First-principles data

Task: estimate the r2SCAN meta-GGA result for KAu2Cd4 (P42/mnm).
Answer: bulk modulus K 54 GPa

Q: What does DFT (PBEsol) give for Sc4Sb3S (Cmmm)?
A: The bulk modulus K is 78 GPa.

Task: estimate the r²SCAN+rVV10 result for C6N4 (P21/c).
Answer: bulk modulus K 10 GPa

Task: estimate the r²SCAN+rVV10 result for KBaPS4 (Pnma, No. 62).
Answer: bulk modulus K 21 GPa

Q: What does r2SCAN meta-GGA give for MgCoNi (Imma, No. 74)?
A: The bulk modulus K is 128 GPa.

Q: What does r²SCAN+U+rVV10 give for AgVP2Se6 (P1, No. 1)?
A: The bulk modulus K is 31 GPa.

Task: estimate the DFT-LDA result for ZrNb5C4 (C2/m, No. 12).
Answer: bulk modulus K 246 GPa

Task: estimate the r²SCAN+U result for nordenskiöldine (CaSn(BO3)2).
Answer: bulk modulus K 129 GPa

Task: estimate the r2SCAN meta-GGA result for BiCd2VO6 (Cmc21, No. 36).
Answer: bulk modulus K 104 GPa

Q: What does r²SCAN+rVV10 give for SrGaSnH (P3m1, No. 156)?
A: The bulk modulus K is 46 GPa.

Q: What does r2SCAN meta-GGA give for Zr15ReO32 (P1)?
A: The bulk modulus K is 208 GPa.

Q: What does r2SCAN meta-GGA give for PdSi26C27 (F-43m, No. 216)?
A: The bulk modulus K is 224 GPa.

Task: estimate the r2SCAN meta-GGA result for Mg17GaAl11 (Cm).
Answer: bulk modulus K 54 GPa

Q: What does r²SCAN+rVV10 give for Pd5Te7 (C2/m, No. 12)?
A: The bulk modulus K is 68 GPa.

Q: What does DFT (PBEsol) give for Ba2CdSe3 (Pnma, No. 62)?
A: The bulk modulus K is 40 GPa.

Q: What does r2SCAN meta-GGA give for Nb3Se4 (P63/m, No. 176)?
A: The bulk modulus K is 77 GPa.

Task: estimate the r²SCAN+rVV10 result for ordered Cd0.5Zn0.5Te (I-42d, No. 122).
Answer: bulk modulus K 47 GPa

Q: What does r2SCAN meta-GGA give for Rh2O3 (Pbcn)?
A: The bulk modulus K is 263 GPa.

Task: estimate the r²SCAN+rVV10 result for BiCo2O6 (P-31m, No. 162).
Answer: bulk modulus K 140 GPa

Q: What does DFT (PBEsol) give for CoNiSi4 (R-3m, No. 166)?
A: The bulk modulus K is 184 GPa.

Task: estimate the r²SCAN+rVV10 result for Ag2HgSnSeS3 (Cm, No. 8).
Answer: bulk modulus K 51 GPa

Q: What does r²SCAN+U give for Cu11Mn13O32 (C2/m, No. 12)?
A: The bulk modulus K is 163 GPa.

Q: What does r²SCAN+D4 give for arsenic monosulfide (Pbcn, No. 60)?
A: The bulk modulus K is 22 GPa.
When AsS (P21/c) is measured, the bulk modulus is 8.1 GPa (energy-dispersive X-ray diffraction).

Task: estimate the r2SCAN meta-GGA result for hexagonal Pd2As.
Answer: bulk modulus K 153 GPa